Computed values

compound & symmetry & theory & remark & volume per atom [A^3/atom] & experimental value \\
\hline
Ti3TaNb & C2/m, no. 12 & r2SCAN meta-GGA & - & 17.6 & - \\
Cd2STe & R3m & r2SCAN meta-GGA & - & 30.1 & - \\
PdZn3 & Pm-3m & PET-OMat-S (machine-learned potential) & - & 14.5 & - \\
CuAg3Si2S2Se4 & P1, no. 1 & HSE06 hybrid DFT & - & 22.7 & - \\
CrCoIr2 & P4/mmm, no. 123 & r2SCAN meta-GGA & doubtful & 13.2 & - \\
Mg2Hf3ZrIn2 & Fmmm, no. 69 & GGA-PBEsol & - & 20.8 & - \\
Ba3BiAsS8 & P3m1, no. 156 & MS1 & - & 29.4 & - \\
FrNbF6 & R-3, no. 148 & r2SCAN meta-GGA & - & 18.6 & - \\
CrSi & P4/nmm, no. 129 & r2SCAN meta-GGA & - & 11.6 & CrSi (P213): volume 12.33 Å³/atom (diffraction) \\
NiPdPt6Ge4 & Pm & HSE06 hybrid DFT & - & 15.1 & - \\
Ba4Ca8AlPb3 & Cm & GGA-PBEsol & - & 38.7 & - \\
SrZn2As2 & I4/mmm, no. 139 & r2SCAN meta-GGA & - & 21.7 & - \\